Simulation summary

## Heusler AlNbNi$_2$
AM05 results
lattice constant a: 5.922 Å
measured: a = 5.976 Å (experimental value quoted from da Rocha et al.)

## lanthanum zirconate pyrochlore
GGA-PBEsol results
lattice constant a: 10.737 Å
measured: a = 10.793 Å (298 K)

## EuLiPSe$_4$ in Ama2
PBE+D3 results
lattice constant a: 9.651 Å
lattice constant b: 9.727 Å
lattice constant c: 7.202 Å
measured: a = 10.559, b = 10.415, c = 6.492 Å (crystal structure refinement, on the paper's own axes)

## half-Heusler NiHoSb
vdW-DF-cx results
lattice constant a: 6.255 Å
measured: a = 6.29 Å (diffraction)

## hcp erbium
r²SCAN results
lattice constant a: 3.553 Å
lattice constant c: 5.700 Å
measured: a = 3.54, c = 5.6 Å (hcp (A3))

## vanadium(III) chloride in R-3
r²SCAN-L results
lattice constant a: 6.030 Å
lattice constant c: 17.790 Å
measured: a = 6.01 Å (FeCl3 type, X-ray powder diffraction)

## EuK$_2$SiSe$_5$ in P2$_1$/c
BLYP results
lattice constant a: 12.159 Å
lattice constant b: 10.306 Å
lattice constant c: 9.258 Å
cell angle β: 91.11 degrees

## Co$_3$LuB$_2$ in P6/mmm
r²SCAN results
lattice constant a: 4.971 Å
lattice constant c: 2.936 Å
measured: a = 4.959, c = 3.035 Å (diffraction)

## Ti3GeC2 in P63/mmc
r²SCAN results
lattice constant a: 3.090 Å
lattice constant c: 17.803 Å
measured: a = 3.07, c = 17.76 Å

## Au$_3$Ho in Pmmn
optB88-vdW results
lattice constant a: 5.028 Å
lattice constant b: 6.184 Å
lattice constant c: 5.122 Å
measured: a = 4.966, b = 6.06, c = 5.086 Å (diffraction, on the paper's own axes)

## BaH2 in Pnma
r²SCAN0 results
lattice constant a: 6.806 Å
lattice constant b: 4.147 Å
lattice constant c: 7.867 Å
measured: a = 6.81, b = 4.168, c = 7.87 Å (powder X-ray diffraction, on the paper's own axes)

## sylvanite AuAgTe$_4$
B3LYP results
lattice constant a: 9.222 Å
lattice constant b: 5.047 Å
lattice constant c: 10.322 Å
cell angle β: 123.68 degrees
measured: b = 4.478 Å (X-ray structure refinement, on the paper's own axes)

## half-Heusler SnPtTi in F-43m
rVV10 results
lattice constant a: 6.278 Å
measured: a = 6.16 Å (diffraction)

## Ag$_2$KSbS$_3$ in P-1
r²SCAN-L results
lattice constant a: 6.799 Å
lattice constant b: 9.480 Å
lattice constant c: 10.955 Å
cell angle α: 91.05 degrees
cell angle β: 93.17 degrees
cell angle γ: 90.31 degrees

## AlB2-type erbium disilicide
AM05 results
lattice constant a: 4.055 Å
lattice constant c: 3.785 Å
measured: a = 3.78 Å (hexagonal)

## Zr2Co in I4/mcm
r²SCAN+D4 results
lattice constant a: 6.307 Å
lattice constant c: 5.583 Å
measured: a = 6.36, c = 5.509 Å (polycrystal, powder XRD)